According to MS0, InB5P4As2 [#156] has a volume of 14.5 Å³/atom.

At the PBEsol level, ordered GeS0.8Se0.2 [#139] shows a volume of 19.5 Å³/atom.

At the PBEsol level, Cd2Zn3S4Te [R3m] shows a volume of 22.9 Å³/atom.

At the LDA level, BiCdRbI6 [#149] (at 1.5 GPa) shows a volume of 39.3 Å³/atom.

According to optB88-vdW, NbZrN2 [#123] (remark: doubtful: the pseudopotential, basis or grid may have caused an error) has a volume of 11.6 Å³/atom.

At the LDA level, Sn3TiO8 [#21] shows a volume of 12.9 Å³/atom.

At the PBEsol level, chalcopyrite InCuTe2 shows a volume of 29.6 Å³/atom. In experiments on it, the volume is 29.33 Å³/atom (diffraction).

At the r2SCAN+D4 level, As4Se3 [#166] (at 6 GPa) shows a volume of 20.4 Å³/atom.

According to WC, MoP2 [#12] ((001)-plane biaxial strain: -1.5%) has a volume of 14.2 Å³/atom.

According to LDA, NaLiH2 [P4/mmm] has a volume of 10.5 Å³/atom.

At the r2SCAN level, Hf3Ba3Sb5P [#8] shows a volume of 31.0 Å³/atom.

According to r2SCAN, PtCs2SSe [#44] has a volume of 30.9 Å³/atom.

At the r2SCAN level, TaKO3 [#65] shows a volume of 13.4 Å³/atom. Experiment gives TaKO3 (Pm-3m) a volume of 12.69 Å³/atom (298 K, diffraction).

At the PBEsol level, ordered Ga0.6In0.4Bi [#119] shows a volume of 34.2 Å³/atom.

At the PET-OMat-S (machine-learned potential) level, AlAu6Ta [#123] shows a volume of 17.8 Å³/atom.

At the PET-OMAD-S+D3(BJ) (machine-learned potential) level, ordered Ca2SiSe3.5S0.5 [#6] ((100)-plane biaxial strain: +1.6%) shows a volume of 23.7 Å³/atom.

At the HSE06 level, Sn3SSeTe [#107] shows a volume of 28.6 Å³/atom.

At the PBEsol level, Al6GaN4As3 [#160] shows a volume of 14.9 Å³/atom.

At the r2SCAN+D3(BJ) level, FrAgCu2Se2 [C2/m] (+2% biaxial strain in the (010) plane) shows a volume of 31.8 Å³/atom.

At the HSE06 level, GaAl2BN4 [P3m1] shows a volume of 9.5 Å³/atom.

According to r2SCAN+rVV10, PtZn2Al [Pmmn] has a volume of 14.1 Å³/atom.

At the BLYP level, HgNa3F6 [#146] (at 12 GPa) shows a volume of 12.4 Å³/atom.

According to PBEsol, ordered AlSi0.25Ge0.75P [#8] ((001)-plane biaxial strain: -1%) has a volume of 20.8 Å³/atom.

According to rSCAN, Ti4SiC2S [P-6m2] has a volume of 12.7 Å³/atom.